- B$_2$FeOsW [Pnnm]: PBE largest on-site spin moment 1.130 μB
- IrMoSe4, sheet: PBE largest on-site spin moment 0.710 μB
- KV2O5 [Pmmn]: PBE largest on-site spin moment 0.611 μB
- MnPS3 [C2/m], +1% biaxial strain in the (001) plane: r2SCAN largest on-site spin moment 4.266 μB [experimental value: unstrained MnPS3 (monoclinic layered, antiferromagnetic, C2/m): ordered moment 4.43 μB (for Mn, neutron powder diffraction)]
- FeTaSe2Te2 [P-6m2]: HSE03 largest on-site spin moment 2.821 μB
- CaMnN$_2$ [P6$_3$/mmc], biaxial ε$_∥$ = +1.5%, (11-20) plane: rSCAN largest on-site spin moment 3.068 μB
- Lu2Fe8Si [Amm2]: PBE largest on-site spin moment 2.220 μB
- Ag$_4$MnO$_6$Se [C2/c]: PBE+U largest on-site spin moment 3.860 μB
- Ca$_2$Fe$_3$O$_8$Sc [P4/mmm]: r2SCAN largest on-site spin moment 3.910 μB
- NiPtF6 [R-3], +1.5% biaxial strain in the (0001) plane, other dimensions held: LDA+U largest on-site spin moment 1.715 μB
- FeO [P4$_2$/mmc]: PBE+U (remark: not the ground state) largest on-site spin moment 3.771 μB [experimental value: FeO (Fm-3m): ordered moment 4.03 μB (for Fe, for the composition Fe₀.₉₉O, at 8 K, by neutron diffraction, on a powder)]
- CrN [I4/mmm], biaxial ε$_∥$ = +2.4%, (001) plane: PBEsol largest on-site spin moment 2.175 μB [experimental value: unstrained CrN (phase not stated): ordered moment 2.36 μB (for Cr, 4.2 K, low-temperature distorted phase, neutron diffraction)]